Simulation summary

## tetragonal Y2Cu2Cd [P4/mbm]
DFT-r2SCAN results
volume per atom: 21.0 Å³/atom

## cubic BaSrZrSnO6 [F-43m]
r2SCAN+rVV10 results
volume per atom: 14.0 Å³/atom

## hexagonal CsHg3 [P63/mmc]
r2SCAN+rVV10 results
volume per atom: 34.7 Å³/atom

## hexagonal Zn2InGaO5 [P63/mmc]
r2SCAN+rVV10 results
volume per atom: 11.6 Å³/atom

## monoclinic Pb16Zn4Ti4Nb7SbO48 [Cm]
DFT-r2SCAN results
volume per atom: 13.5 Å³/atom

## tetragonal Cu4HfTe4 [I-42m]
DFT-r2SCAN results
volume per atom: 24.6 Å³/atom

## Au2SnF8 [C2/m]
DFT-r2SCAN results
volume per atom: 15.9 Å³/atom

## orthorhombic YIr2P [Pnma]
DFT-r2SCAN results
volume per atom: 16.4 Å³/atom

## rhombohedral Tb2Rh3Ge [R-3m]
DFT-r2SCAN results
volume per atom: 17.6 Å³/atom

## hexagonal Pd5Sb2 [P63cm], no spin
DFT-r2SCAN results
volume per atom: 17.9 Å³/atom
observed: Pd5Sb2 (P63cm): volume = 16.54 Å³/atom (diffraction)

## Ag2HgSnSeS3 [Cm]
HSEsol results
volume per atom: 24.6 Å³/atom

## triclinic Y16CuSe15S16 [P1]
DFT-r2SCAN results
volume per atom: 24.0 Å³/atom